First-principles data

We ran r2SCAN on Zr2RuO6 (P21/c, monoclinic) and found that its density is 6.11 g/cm³, its energy above competing phases is 113 meV/atom and its cohesive energy is 6.64 eV/atom.
When Li6Cu5AuAs2OCl2 (P4/mmm) is calculated with SCAN, the formation energy is -1.00 eV per atom.
We ran r2SCAN on W4Fe4Si3As (P-43m) and found that its density is 10.98 g/cm³, its energy above competing phases is 141 meV/atom, its cohesive energy is 5.69 eV/atom and its states at Fermi level is 0.32 per eV per atom.
When Zn3AlAs3 (P2/m, monoclinic) is calculated with r2SCAN+rVV10, the formation energy is -0.26 eV per atom.
When Cs2Os2O3(PO4)2 (R32, rhombohedral) is calculated with HSE06, the magnetic moment is 0.00 μB per atom.
When Pr6CoBr10 (P-1) is calculated with r2SCAN+rVV10, the volume is 33.8 Å³ per atom.
We ran r2SCAN+U on NiScSbO5 (P3c1) and found that its density is 5.76 g/cm³.
When Sn2VO6 (Pnma, orthorhombic) is calculated with r2SCAN+U+rVV10 (remark: the magnetic order is undecided), the largest atomic moment is 0.78 μB, the magnetisation is 0.11 T and the lead of parallel spins over the best other order is 0.0 meV per magnetic atom.
When Cr8Ga4CN3 (P63/mmc, hexagonal) is calculated with r2SCAN, the volume is 11.7 Å³ per atom.
We ran PBEsol+DMFT at 600 K with a fixed double counting, paramagnetic on Th2Fe3Si4 (Cmcm, orthorhombic) (double counting: fixed, bands: pbesol, kelvin: 600) and found that its paramagnet's gap by DMFT is 0.0 eV, its mass enhancement by DMFT is 1.23, its electronic heat capacity coefficient γ by DMFT, per formula unit is 18.3 mJ/(mol K²), its paramagnet's largest lasting local moment along one axis by DMFT is 0.29 μB and its largest instantaneous local moment along one axis by DMFT is 1.75 μB.
We ran r2SCAN on the (001) scheelite-type lutetium vanadate surface (I41/a, tetragonal) and found that its ionization energy is 7.74 eV.
When Cu3Ru2Ta2O12 (Pn-3, cubic) is calculated with r2SCAN+U (remark: the magnetic order is undecided), the magnetic moment is 0.05 μB per atom.
We ran r2SCAN+U on Ni3Cr2O6 (C2/m, monoclinic) and found that its bulk modulus is 180 GPa.
When K2Fe2VO5(PO4) (C2/m, monoclinic) is calculated with r2SCAN+U, the energy above competing phases is 29 meV/atom.
We ran HSE06+D3 on Cu(OH)Br (P21/c) and found that its volume is 13.7 Å³ per atom.
When the (001) surface of SrMn2As2 (I4/mmm) is calculated with r2SCAN, the surface energy is 0.62 J/m².
We ran r2SCAN on the (331) Mn2WGa surface (Fm-3m, cubic) and found that its surface energy is 1.94 J/m².
When MgNb2N4 (R-3m) is calculated with r2SCAN, the magnetic moment is 0.00 μB per atom.
When CaYAl2Ta4O12 (Pmmm, orthorhombic) is calculated with r2SCANh, the density is 8.03 g/cm³.
When Sr4Y2(Se2)(P2Se6)Se4 (P1, triclinic) is calculated with r2SCAN, the formation energy is -1.56 eV per atom.
We ran r2SCAN+DMFT at 600 K on Cr3O8 (P-3) (double counting: following, bands: r2scan, kelvin: 600) and found that its magnetic ions' share of the states at the poorer edge of that gap is 0.00 %.
When Ba3Sb2P4 (P21, monoclinic) is calculated with r2SCAN, the density is 4.69 g/cm³, the energy above competing phases is 54 meV/atom and the cohesive energy is 3.67 eV/atom.
We ran r2SCAN on the (110) full-Heusler Fe2TaAl surface (nonmagnetic calculation) and found that its work function is 4.64 eV.
We ran r2SCAN on PtTe (R-3m) and found that its formation energy is -0.24 eV per atom.
As measured, Y2Co12P7 (P-6) has a saturation moment per atom of 0.1762 μB (powder, 1.4 K, pulsed-field magnetisation up to 56 T). We ran r2SCAN on Y2Co12P7 (P-6, hexagonal) and found that its magnetic moment is 0.44 μB per atom.
Experiment gives MgO (Fm-3m) a band gap of 7.7 eV (direct, optical) and a density of 3583 kg/m³ (periclase). When MgO (magnesium monoxide) is calculated with r2SCAN0, the computed least direct gap is 8.11 eV, the density is 3.68 g/cm³ and the energy above competing phases is -1614 meV/atom.
We ran r2SCAN on La2Mg2Te5 (Cmc21, orthorhombic) and found that its formation energy is -1.46 eV per atom.
When C20H18O2N4 (P-1, triclinic) is calculated with HSE06+D3, the magnetic moment is 0.00 μB per atom.
We ran r2SCAN on ScW (R-3m) and found that its density is 9.80 g/cm³, its energy above competing phases is 195 meV/atom, its cohesive energy is 5.80 eV/atom and its states at Fermi level is 1.21 per eV per atom.
When Li4Ni3Pd3Nb2O16 (P1, triclinic) is calculated with r2SCAN+U, the computed least direct gap is 1.42 eV.
When Ti4RuGe (Cmc21, orthorhombic) is calculated with r2SCAN, the formation energy is -0.46 eV per atom.
In the lab, CoTa2O6 (trirutile, P42/mnm) shows a band gap of 3.22 eV (powder, UV-Vis diffuse reflectance). We ran r2SCAN+U on CoTa2O6 (cobalt(II) tantalate) (Pbcn, orthorhombic) and found that its computed least direct gap is 3.34 eV.